First-principles data

With r2SCAN, we obtain for UMg₂Rh₅ in I4/mmm an energy of formation of -0.61 eV per atom.
With r2SCAN, we obtain for NeW₅₄ in P4̄m2 (no spin) a computed band gap of 0.00 eV.
Calculations on the (051) surface plane of YPdGe in Imm2 with r2SCAN yield a surface energy of 1.40 J/m².
Calculations on Ba2Bi2O5 in P21/c with r2SCAN yield an energy of formation of -2.09 eV per atom.
With r2SCAN+D4, we obtain for diantimony tritelluride (Sb₂Te₃) in C2/m a volume of 33.8 Å³ per atom. Experiment gives Sb2Te3 (R-3m) a volume of 31.24 Å³/atom (diffraction).
Calculations on the (210) surface plane of Rh₂Sn in Pnma with RPBE yield an adsorption energy of H by RPBE of -0.56 eV, an adsorption energy of S by RPBE of -1.66 eV and an adsorption energy of H less that of S by RPBE of 1.11 eV.
With r2SCAN, we obtain for Sr₃Al₃TaSi₂O₁₄ in P321 a density of 4.55 g/cm³, an energy above competing phases of -12 meV/atom and a cohesive energy of 6.49 eV/atom.
With HSE06, as a correction to r2SCAN, we obtain for the (110) surface plane of gamma-lithium metaborate an electron affinity by HSE06 of -0.99 eV and an ionisation energy by HSE06 at the most stable face of 8.21 eV.
Calculations on the (112̄0) surface plane of YPt₂Sn in P6₃/mmc with r2SCAN+rVV10 yield a work function of 4.17 eV.
With r2SCAN, we obtain for the neutral nitrogen vacancy in Ba₃TlN in C2/m (N-rich) a defect formation energy of 1.54 eV.
Calculations on titanium oxide sulfate (TiO(SO₄)) in Pnma with HSE06 yield a volume of 13.7 Å³ per atom. Experiment gives TiO(SO4) (Pnma) a volume of 12.95 Å³/atom (298 K, diffraction).
Calculations on CaHfO3 in R3c with HSE06 yield a volume of 13.0 Å³ per atom.